Calculations on RbTaF6 (Fm-3m) with GGA-PBEsol (remark: doubtful: two programs disagree under PBEsol) yield a lowest zone-center optical phonon frequency (negative if imaginary) of 20.05 cm⁻¹.
With HSE, we obtain for orthorhombic V5Ge (Cmmm) (pressurized to 5 GPa) (remark: without LO-TO splitting) a highest phonon wavenumber at q = 0 (without LO–TO splitting) of 358 cm⁻¹.
Calculations on PbSnSSe (R3m) with HSE yield a calculated energy band gap of 0.26 eV.
Calculations on orthorhombic BaSi6N8O (Imm2) ((001)-plane biaxial strain: -3.6%, cell clamped out of plane) with GGA-PBEsol yield a strain-induced change in total energy of 44.50 meV atom⁻¹ and an average of the two in-plane principal stresses (tension taken as positive) of -17.36 GPa.
Calculations on orthorhombic NiIrGeSi (Pmn2_1) with MS-PBEl yield an electronic density of states near the Fermi level (within about 0.2 eV) of 0.168 states/eV per atom.
With MACE-MPA-0 (machine-learned potential), we obtain for cubic Nb3As (Pm-3n) an average volume per atom of 17.2 Å3/atom. In the lab, Nb3As (P42/n) shows a volume of 17.22 Å³/atom (diffraction).
Calculations on tetragonal Zn3SSe2 (I-4m2) with GGA-PBEsol yield a calculated minimum direct band gap of 1.441 eV.
Calculations on HfPtCuZn (F-43m) with r²SCAN yield a density ρ of 13.49 g cm⁻³, an average nearest-neighbour interatomic distance of 2.718 Å, a cell length a of 6.277 Å and an average distance from the Hf site to its 8 nearest neighbors of 2.718 Å.
With GGA-PBEsol, we obtain for monoclinic Cd2ZnMgTe4 (Cm) a lowest zone-center optical phonon frequency (negative if imaginary) of 29.98 cm⁻¹.
With r²SCAN, we obtain for Li5Br4F (R-3m) a formation enthalpy of -1.98 eV/atom.
Calculations on orthorhombic Ag2CaSiSe4 (I222) with r²SCAN yield an average volume per atom of 24.5 Å3/atom.
With HSE, we obtain for MnFe2 (Cmcm) (-1.2% biaxial strain in the (100) plane) a calculated energy band gap of 0.00 eV.
Calculations on hexagonal AgAu5 (P-6m2) with HSE yield a calculated energy band gap of 0.00 eV.
Calculations on Ba4Mg4CuAg3 (I4mm) with GGA-PBEsol yield a polycrystalline longitudinal sound velocity of 2.727 km/s, a polycrystalline shear wave velocity of 1.396 km/s and a Debye temperature from elastic constants of 150.4 K.
With GGA-PBEsol, we obtain for rhombohedral TaCaN2 (R-3m) a lowest zone-center optical phonon frequency (negative if imaginary) of 166.0 cm⁻¹, a phonon contribution to the basal-plane electrical resistivity at room temperature of 35.38 micro-ohm cm, a c-axis electron-phonon resistivity at room temperature of 63.11 micro-ohm cm, an electron-phonon mass enhancement parameter λ of 0.907 and an electron mean free path at room temperature of 2.868 nm.
Calculations on rhombohedral Hg7S5Se2 (R3m) with GGA-PBEsol yield a lowest zone-center optical phonon frequency (negative if imaginary) of 14.75 cm⁻¹, a Tr(κL)/3 at room temperature of 0.837 W/(m·K), a lattice thermal conductivity κ⊥ (normal to c) at room temperature of 0.801 W/(m·K) and an average κL at room temperature (isotopically pure) of 0.839 W/(m·K).
Calculations on rhombohedral Cd3GeI8 (R-3m) with DFT-LDA yield a second-order elastic constant C33 of 23.15 GPa, a second-order elastic constant C44 of 5.98 GPa, a maximum phonon frequency at Γ (simulation cell) of 161.2 cm⁻¹ and a VRH Poisson's ratio of 0.286.
Calculations on rhombohedral Zn2SeTe (R3m) (+2% equibiaxial strain in (0001)) with GGA-PBEsol yield a lowest zone-center optical phonon frequency (negative if imaginary) of 45.70 cm⁻¹.
With r2SCAN+SOC, we obtain for BeZn2Te3 (P3m1) (at 0.5 GPa) an average volume per atom of 26.4 Å3/atom.
With PBEsol+DMFT, we obtain for V3Ir (Fm-3m) a calculated energy band gap of 0.00 eV. In experiments on V3Ir (A15, Pm-3n), the band gap is 0 eV (a metal, no gap).
With DSH, we obtain for Cl3F (Cmc21) (at 6 GPa) a calculated energy band gap of 5.07 eV.
With r²SCAN, we obtain for orthorhombic indium monosulfide (InS) (Pnnm) (-0.5% equibiaxial strain in (001)) (remark: without LO-TO splitting) a highest phonon wavenumber at q = 0 (without LO–TO splitting) of 341 cm⁻¹. When unstrained InS (Pnnm) is measured, the highest zone-centre phonon is 317.6 cm⁻¹ (single crystal, 300 K, Raman scattering).
Calculations on rhombohedral CuLaO3 (R-3c) (uniaxial strain ∥ [11-20]: +1.2%) with HSE (remark: doubtful: it relaxed to a cell whose proportions differ from the given one's by over 8%) yield a calculated energy band gap of 0.69 eV.
With rVV10, we obtain for triclinic Al2Te2ClI (P1) an average volume per atom of 34.5 Å3/atom.
Calculations on rhombohedral tantalum monoxide (TaO) (R-3m) with r²SCAN (remark: without LO-TO splitting) yield a highest phonon wavenumber at q = 0 (without LO–TO splitting) of 350 cm⁻¹.
With GGA-PBEsol, we obtain for tetragonal Ag8Mn (I4/mmm) (remark: not the ground state) a formation enthalpy of 0.09 eV/atom.
Calculations on orthorhombic CuYC2 (Amm2) with SCAN yield an electronic density of states near the Fermi level (within about 0.2 eV) of 0.204 states/eV per atom and a Fermi-surface average of vF of 5.579 10⁵ m/s.
Calculations on MoIr5 (Cmmm) (at 4 GPa) with GGA-PBEsol yield a calculated energy band gap of 0.00 eV.
Calculations on trigonal Zn3CdSe3Te (P3m1) (uniaxial strain ∥ [11-20]: +0.75%) with HSE yield an average volume per atom of 26.0 Å3/atom.
With HSE, we obtain for HgZn2Te3 (P3m1) (remark: without LO-TO splitting) a highest phonon wavenumber at q = 0 (without LO–TO splitting) of 184 cm⁻¹.
With GGA-PBEsol, we obtain for orthorhombic yttrium oxyorthogermanate (Y2GeO5) (Cmc2_1) (in the Bi2GeO5 lattice) a lowest zone-center optical phonon frequency (negative if imaginary) of 54.81 cm⁻¹, a mean electronic dielectric constant ε∞ of 3.905 and an orientationally averaged refractive index in the long-wavelength limit of 1.976. In the lab, unstrained Y2GeO5 (phase not stated) shows a refractive index of 1.848.
Calculations on tetragonal magnesium tungstate (MgWO4) (I4_1/a) with GGA-PBEsol yield a formation enthalpy of -2.39 eV/atom. Measurements on MgWO4 (P2/c) find a formation enthalpy of -366.3 kcal/mol (298 K).